First-principles data

We ran LDA on tetragonal SrTiO3 in I4/mcm and found that its computed widest gap in the density of states around E_F is 2.004 eV and its computed E_gap (HOMO-LUMO) is 2.004 eV. Experimentally, it has a band gap of 3.25 eV (perovskite, single crystal, 8 K, time-gated photoluminescence).
When tetragonal Ga3Al2N5 in I-4m2 is calculated with mBJ, the computed widest gap in the density of states around E_F is 3.676 eV and the computed E_gap (HOMO-LUMO) is 3.676 eV. Experimentally, Al0.4Ga0.6N (alloy, wurtzite, P63mc) has a band gap of 4.22 eV (film, 295 K, optical transmission).
When chlorine at the sulfur position (next to 3 Mo) in trigonal WMoS2Te2 in P3m1 (1 in 8) is calculated with PBE+D3(BJ), the computed widest gap in the density of states around E_F is 0.274 eV and the computed E_gap (HOMO-LUMO) is 0.000 eV.
When monoclinic HfZrO4 in Pc is calculated with HSE06@PBE, the computed widest gap in the density of states around E_F is 5.676 eV and the computed E_gap (HOMO-LUMO) is 5.676 eV.
When monoclinic Al3Ga2P3As2 in Cm is calculated with HSE06@PBE, the computed widest gap in the density of states around E_F is 1.914 eV and the computed E_gap (HOMO-LUMO) is 1.914 eV.
When orthorhombic TiP2S6 in Fdd2 is calculated with HSEsol, the computed widest gap in the density of states around E_F is 2.356 eV and the computed E_gap (HOMO-LUMO) is 2.356 eV.
We ran PBEsol on a neutral missing oxygen atom (3-fold site) in orthorhombic MgSn2O4 in Imma (28-atom cell) and found that its computed widest gap in the density of states around E_F is 0.610 eV and its computed E_gap (HOMO-LUMO) is 0.610 eV.
When a neutral missing bismuth atom in β-KBiS2 (28-atom cell) is calculated with PBE+D3, the computed widest gap in the density of states around E_F is 1.729 eV and the computed E_gap (HOMO-LUMO) is 0.000 eV. In the lab, undoped KBiS2 (R-3m) shows a band gap of 1.55 eV (powder, diffuse reflectance).
We ran HSE06@PBE on a neutral O vacancy in Na3OCl in Pm-3m (35-atom cell) (remark: doubtful) and found that its computed widest gap in the density of states around E_F is 2.291 eV.
We ran PBE0@PBE on trigonal W2S3Se in P-3m1 and found that its computed widest gap in the density of states around E_F is 1.973 eV and its computed E_gap (HOMO-LUMO) is 1.973 eV.
We ran LDA on a neutral missing arsenic atom (next to 1 B) in rhombohedral AlBAs2 in R3m (28-atom cell) and found that its computed widest gap in the density of states around E_F is 0.499 eV and its computed E_gap (HOMO-LUMO) is 0.000 eV.
We ran PBEsol on mercury at the boron position in cristobalite-type BPO4 in I-4 (1 in 8) and found that its computed widest gap in the density of states around E_F is 4.038 eV and its computed E_gap (HOMO-LUMO) is 0.317 eV.
When trigonal ScGe2SbTe5 in P3m1 is calculated with HSE06, the computed widest gap in the density of states around E_F is 0.709 eV and the computed E_gap (HOMO-LUMO) is 0.709 eV.
We ran LAK on trigonal HfSSe in P3m1 and found that its computed widest gap in the density of states around E_F is 1.086 eV and its computed E_gap (HOMO-LUMO) is 1.086 eV.
We ran WC on a neutral Li interstitial in Al3PAs2 in P3m1 (24-atom cell) and found that its computed widest gap in the density of states around E_F is 1.212 eV and its computed E_gap (HOMO-LUMO) is 0.000 eV.
When S substituting for Sb (next to 4 Al) in GaAl4Sb5 in Cm (1 in 15) is calculated with r²SCAN, the computed widest gap in the density of states around E_F is 0.950 eV and the computed E_gap (HOMO-LUMO) is 0.000 eV. In experiments on Al0.8Ga0.2Sb (alloy, F-43m), the band gap is 1.49 eV (300 K, cast ingot, p-type 8.6e17 to 2.8e18 cm-3, optical).
When germanium at the aluminum position in monoclinic GaAl2Sb2As in Cm (1 in 10) is calculated with PBEsol (remark: doubtful), the computed widest gap in the density of states around E_F is 0.322 eV.
When P substituting for Te in KBiTe2 in R-3m (under -0.8% of biaxial strain in the (0001) plane, 1 in 14) is calculated with HSE06, the computed widest gap in the density of states around E_F is 1.300 eV, the computed E_gap (HOMO-LUMO) is 0.185 eV and the largest local magnetic moment (spin contribution) is 0.134 Bohr magnetons.
When elpasolite Cs2LiYCl6 in Fm-3m is calculated with PBEsol, the computed widest gap in the density of states around E_F is 4.849 eV and the computed E_gap (HOMO-LUMO) is 4.849 eV. Measurements on Cs2LiYCl6 (Fm-3m) find a band gap of 7.5 eV (estimate from optical spectroscopy).
When orthorhombic CsReO4 in Fddd is calculated with MS2, the computed widest gap in the density of states around E_F is 4.417 eV and the computed E_gap (HOMO-LUMO) is 4.417 eV.
When rhombohedral ScAl3O6 in R3 is calculated with WC, the computed widest gap in the density of states around E_F is 5.061 eV and the computed E_gap (HOMO-LUMO) is 5.061 eV.
We ran PBE on a neutral missing nitrogen atom (site 5 of 8) in monoclinic Sn3Ge3N8 in Pm (28-atom cell) and found that its computed widest gap in the density of states around E_F is 0.542 eV and its computed E_gap (HOMO-LUMO) is 0.000 eV.
We ran HSE06@PBE on a neutral missing yttrium atom in monoclinic YNbO4 in P2/c (24-atom cell) and found that its computed widest gap in the density of states around E_F is 2.886 eV, its computed E_gap (HOMO-LUMO) is 0.609 eV, its total spin moment m_s of the cell is 3 Bohr magnetons and its largest local magnetic moment (spin contribution) is 0.322 Bohr magnetons. Measurements on undoped YNbO4 (C2/c) find a band gap of 4.4 eV (transmittance).
We ran PBE0@PBE on low cristobalite (SiO2) and found that its computed widest gap in the density of states around E_F is 8.028 eV and its computed E_gap (HOMO-LUMO) is 8.028 eV. Measurements on SiO2 (phase not stated) find a band gap of 9.0 eV (300 K).